Computed values

| crystal | space group | system | theory | remark | result | observed |
|---|---|---|---|---|---|---|
| fluorite-type magnesium fluoride | - | - | r²SCANh | - | calculated band gap 8.4 eV | MgF2 (P42/mnm): optical gap 11.8 eV (single crystal, approximate one-photon absorption edge) |
| RaAlInTe₄ | I222 | ε_[100] = +1.2%, uniaxial | HSE06 | without LO-TO splitting | highest Γ-point phonon frequency 313 1/cm | - |
| CaCdAsH | P6₃mc | ε_[112̄0] = +0.5%, uniaxial | r²SCAN+D3(BJ) | without LO-TO splitting | highest Γ-point phonon frequency 1381 1/cm | - |
| C2HgN2S2 | C2/m | at 0.5 GPa | HSE06+D3 | without LO-TO splitting | highest Γ-point phonon frequency 2234 1/cm | C2HgN2S2 (C2/m) at ambient pressure: highest zone-centre phonon 2112 cm⁻¹ (Raman spectroscopy) |